Computed values

half-Heusler MnPtSn was studied in r2SCAN+rVV10, where its volume equals 19.7 A^3/atom. As measured, MnPtSn (F-43m) has a volume of 20.47 Å³/atom (diffraction).
Within r2SCAN+rVV10, B2 F2 O3 Pb1 [Pba2, #32] is found to have a volume of 10.5 A^3/atom.
Co3 Cs2 Se4 [Ibam, #72] was studied in r2SCAN+rVV10, where its volume equals 26.9 A^3/atom.
Within r²SCAN, Ga4Hf3O12 [R3] is found to have a volume of 10.7 A^3/atom.
Eu1 S3 Zr1 [Pnma, #62] was studied in r²SCAN, where its volume equals 22.2 A^3/atom. Experimentally, it has a volume of 22.28 Å³/atom (296 K, diffraction).
Within r2SCAN+D4, GaAlCl6 [Cm] is found to have a volume of 28.9 A^3/atom.
B7 C2 N7 [R3m, #160] was studied in r²SCAN, where its volume equals 5.9 A^3/atom.
TlCrTe2 [P-3m1] was studied in r2SCAN+rVV10, where its volume equals 28.4 A^3/atom.
Within r²SCAN, Al2 Cr3 Fe3 O12 [R3, #146] is found to have a volume of 9.5 A^3/atom.
Within r²SCAN, LaHfSbO6 [P-6c2] is found to have a volume of 14.5 A^3/atom.
K1 Mn1 P1 [P4/nmm, #129] was studied in r²SCAN, where its volume equals 22.8 A^3/atom. In the lab, it shows a volume of 22.77 Å³/atom (diffraction).
Within r2SCAN+rVV10, chalcopyrite InGaP2 is found to have a volume of 22.6 A^3/atom.
Within r2SCAN+U, LiMn3O4 [Cmmm] is found to have a volume of 10.1 A^3/atom.
Within r2SCAN+U+rVV10, Cl12 K2 Mn5 [C2/m, #12] is found to have a volume of 24.0 A^3/atom.
Within rev-vdW-DF2, Cl1 H1 La1 [R-3m, #166] is found to have a volume of 22.1 A^3/atom.
Ag1 Hg2 Te4 Tl1 [I-42m, #121] was studied in r²SCAN, where its volume equals 35.4 A^3/atom.
Zr2Al3C4 [P-6m2] was studied in r²SCAN, where its volume equals 12.2 A^3/atom.
Ba1 Hf1 Se3 [R-3c, #167] was studied in r2SCAN+rVV10, where its volume equals 27.8 A^3/atom.
Cl7 Mn2 Mo1 [C2, #5] was studied in r2SCAN+rVV10, where its volume equals 23.1 A^3/atom.
Cu1 La1 O6 Sr1 Ti1 [F-43m, #216] was studied in r²SCAN, where its volume equals 11.7 A^3/atom.
Within GGA-PBE, B1 Be4 N1 O4 [R3m, #160] is found to have a volume of 6.8 A^3/atom.
Ag2 Al1 I1 Te2 [I-4m2, #119] was studied in r2SCANh, where its volume equals 32.1 A^3/atom.
LiRhF6 [R-3] was studied in r²SCAN, where its volume equals 12.0 A^3/atom. In the lab, it shows a volume of 12.33 Å³/atom (diffraction).
Within GGA-PBE, Cu2 Si2 U1 [I4/mmm, #139] is found to have a volume of 15.8 A^3/atom. Measurements on it find a volume of 15.75 Å³/atom (diffraction).
Within r²SCAN, Ir1 N1 P1 U1 [R-3m, #166] is found to have a volume of 15.6 A^3/atom.
Br3 Cs1 Pb1 [Pmmn, #59] was studied in HSEsol, where its volume equals 37.0 A^3/atom. When Br3 Cs1 Pb1 (Pnma) is measured, the volume is 39.66 Å³/atom (293 K, diffraction).
Within r2SCAN+U, Cr3 F7 [C2/m, #12] is found to have a volume of 13.1 A^3/atom.
As2 Au3 Cs1 K2 [R-3m, #166] was studied in r2SCAN+rVV10, where its volume equals 28.1 A^3/atom.
zircon-type ZrSiO4 was studied in GGA-PBE, where its volume equals 11.2 A^3/atom. In experiments on it, the volume is 10.97 Å³/atom (diffraction).
I7 K1 O18 [P3, #143] was studied in r2SCAN+rVV10, where its volume equals 15.5 A^3/atom.
As1 Li1 S1 Se1 [Cc, #9] was studied in r2SCAN+D4, where its volume equals 20.6 A^3/atom.
Au4 Yb3 [R-3, #148] was studied in r²SCAN, where its volume equals 22.4 A^3/atom.